## zinc-blende CdS (F-43m)
HSE06 results
calculated lowest direct bandgap: 2.213 eV
experimental value: band gap = 2.5 eV (cubic, 298 K)

## PbS<sub>4</sub>Zn<sub>3</sub> (P3m1), using the CdZn<sub>3</sub>S<sub>4</sub> cell parameters
B3LYP results
calculated lowest direct bandgap: 2.605 eV

## O<sub>2</sub>Zr (Pca2<sub>1</sub>), (100) in-plane biaxial strain of +3%
HSE06@PBE results
calculated lowest direct bandgap: 5.705 eV
experimental value: unstrained O2Zr (monoclinic, P21/c): smallest direct gap = 5.3 eV (electron energy loss spectroscopy)

## SnSi4Ge5 (Cm), +2.4% uniaxial strain along [001]
PBEsol results
calculated lowest direct bandgap: 0.480 eV

## ClGe<sub>2</sub>N (Pmn2<sub>1</sub>)
LDA results
calculated lowest direct bandgap: 0.967 eV

## AlB3N2P2 (P3m1)
HSE06@PBE results
calculated lowest direct bandgap: 1.880 eV

## GaVC2 (P63mc)
HSE06 results
calculated lowest direct bandgap: 1.333 eV

## InTe (P63/mmc)
GW (G₀W₀@PBE) results
remark: doubtful: the step to a band edge, which was taken from another method's bands, may not hold here
calculated lowest direct bandgap: 0.845 eV
experimental value: InTe (P63/mmc): band gap = 1.8 eV (film, 2 layers, scanning tunnelling spectroscopy)

## I<sub>2</sub>Te<sub>2</sub>Y, free-standing 2D crystal
HSE06@PBE results
calculated lowest direct bandgap: 1.808 eV

## H<sub>2</sub>KLiO<sub>2</sub> (Pm), (100) in-plane biaxial strain of -3%
r2SCAN+rVV10 results
calculated lowest direct bandgap: 3.427 eV

## cubic AlLaO<sub>3</sub> (Pm-3m), at 6 GPa
GW (G₀W₀@PBE) results
calculated lowest direct bandgap: 5.017 eV
experimental value: AlLaO3 (R-3c) at ambient pressure: band gap = 5.6 eV (single crystal, optical measurement)

## cubic perovskite BaO<sub>3</sub>Zr, (001) in-plane biaxial strain of -2.25%
HSE06@PBE results
calculated lowest direct bandgap: 5.223 eV
experimental value: unstrained BaO3Zr (cubic perovskite, Pm-3m): smallest direct gap = 5.3 eV (Γ-Γ)

## Ge<sub>3</sub>Si<sub>2</sub>Sn (I-4m2), (001) in-plane biaxial strain of -0.75%
PBE0 results
remark: doubtful: the step to a band edge, which was taken from another method's bands, may not hold here
calculated lowest direct bandgap: 1.499 eV

## CdSn2ZnO4 (P4mm)
r2SCAN+D3(BJ) results
calculated lowest direct bandgap: 1.361 eV

## O<sub>2</sub>W (P6<sub>3</sub>/mmc)
LDA results
calculated lowest direct bandgap: 1.543 eV

## wurtzite GaP (P63mc)
PBE+D3(BJ) results
calculated lowest direct bandgap: 1.361 eV
experimental value: GaP (P63mc): band gap = 2.19 eV (nanostructure, film, 10 K, photoluminescence excitation)